As measured, WS2 (P63/mmc) has a volume of 17.68 Å³/atom (diffraction). With rev-vdW-DF2, we obtain for 2H-WS₂ a cell volume per atom of 18.0 Å3/atom. With DFT (LDA), we obtain for SiC₃ in P4̄m2 a cell volume per atom of 7.9 Å3/atom. Calculations on Ga₄PAs₂Sb in Pm with DFT-PBEsol yield a cell volume per atom of 23.4 Å3/atom. Experiment gives Au (Fm-3m) a volume of 16.96 Å³/atom (diffraction). With DFT-PBEsol, we obtain for body-centered cubic Au a cell volume per atom of 17.0 Å3/atom. With DFT (LDA), we obtain for Lu₂FeNi₃B₄C₂ in C222 a cell volume per atom of 10.0 Å3/atom. Experimentally, LiZnN (F-43m) has a volume of 9.67 Å³/atom (diffraction). With PET-OMAD-S (machine-learned potential), we obtain for half-Heusler LiZnN a cell volume per atom of 9.5 Å3/atom. With PET-MAD-S 1.6 (machine-learned potential), we obtain for AgAl₅ in C2/m a cell volume per atom of 16.1 Å3/atom. Calculations on Cs₂HgTe₂ in Pbam with PET-MAD-S 1.6 (machine-learned potential) yield a cell volume per atom of 49.1 Å3/atom. Measurements on SrCl2 (Fm-3m) find a volume of 28.23 Å³/atom (diffraction). Calculations on fluorite-type SrCl₂ in Fm3̄m with r²SCAN+rVV10+SOC yield a cell volume per atom of 28.0 Å3/atom. With PET-OMAD-S (machine-learned potential), we obtain for Zn₂SO in P4/mmm a cell volume per atom of 12.9 Å3/atom. With DFT-PBEsol, we obtain for NaLi3H4 in Pm-3m a cell volume per atom of 9.6 Å3/atom. With MACE-MPA-0 (machine-learned potential), we obtain for HfTiZr₂O₈ in P1̄ a cell volume per atom of 12.5 Å3/atom. With DFT-PBEsol, we obtain for Zn₄S₃Se in Pmm2 a cell volume per atom of 20.0 Å3/atom. With DFT-PBEsol, we obtain for Mg₆ZnCdO₈ in Cm a cell volume per atom of 12.4 Å3/atom. As measured, Al2Cu (I4/mcm) has a volume of 14.96 Å³/atom (diffraction). With SevenNet-l3i5 (machine-learned potential), we obtain for θ-Al₂Cu in I4/mcm a cell volume per atom of 14.9 Å3/atom. With DFT (LDA), we obtain for La₂Ni₂I in P6̄m2 a cell volume per atom of 24.3 Å3/atom. As measured, Ta2O5 (Pmmm) has a volume of 12.73 Å³/atom (diffraction). With SevenNet-0 (machine-learned potential), we obtain for Ta₂O₅ in Pmmn a cell volume per atom of 14.2 Å3/atom. When LaSe (Fm-3m) is measured, the volume is 27.65 Å³/atom (diffraction). Calculations on rock salt LaSe with PET-OMAD-S (machine-learned potential) yield a cell volume per atom of 27.3 Å3/atom. With AM05, we obtain for Si₃Ge₅ in P4̄3m a cell volume per atom of 21.9 Å3/atom. Calculations on Ta₃Ti in Fm3̄m with DFT (LDA) yield a cell volume per atom of 16.8 Å3/atom. Experiment gives PtSi (Pnma) a volume of 14.79 Å³/atom (diffraction). With DFT-PBEsol, we obtain for orthorhombic PtSi a cell volume per atom of 14.9 Å3/atom. In experiments on CaTiO3 (I4/mcm), the volume is 11.76 Å³/atom (298 K, diffraction). With DFT-PBEsol, we obtain for tetragonal CaTiO₃ perovskite a cell volume per atom of 11.1 Å3/atom. Calculations on HfZrGe2O8 in I-4m2 with DFT-PBE yield a cell volume per atom of 12.0 Å3/atom. Calculations on Hf₃TiO₈ in Immm with MACE-MPA-0+D3(BJ) (machine-learned potential) yield a cell volume per atom of 12.0 Å3/atom. Calculations on In₃Al₃Sb₂PAs₃ in P31m with DFT-PBEsol yield a cell volume per atom of 26.9 Å3/atom. Calculations on ZnHgSeTe in R3m with PET-OMAD-S (machine-learned potential) yield a cell volume per atom of 28.3 Å3/atom. With DFT (LDA), we obtain for CrGeTe₂ in Pnnm a cell volume per atom of 24.1 Å3/atom. With MACE-MPA-0 (machine-learned potential), we obtain for BaSr₂Nb₃O₉ in P3̄m1 a cell volume per atom of 13.8 Å3/atom. Calculations on CdZnSSe in Pmc2₁ with Stillinger-Weber (force field) yield a cell volume per atom of 23.7 Å3/atom. With PET-MAD-S 1.6 (machine-learned potential), we obtain for MoIrCuAl₆ in I4mm a cell volume per atom of 17.1 Å3/atom. With DFT (LDA), we obtain for BaSrTi₂O₆ in Fm3̄m a cell volume per atom of 11.9 Å3/atom. With DFT-PBEsol, we obtain for ScAlN₂ in P3m1 a cell volume per atom of 12.2 Å3/atom.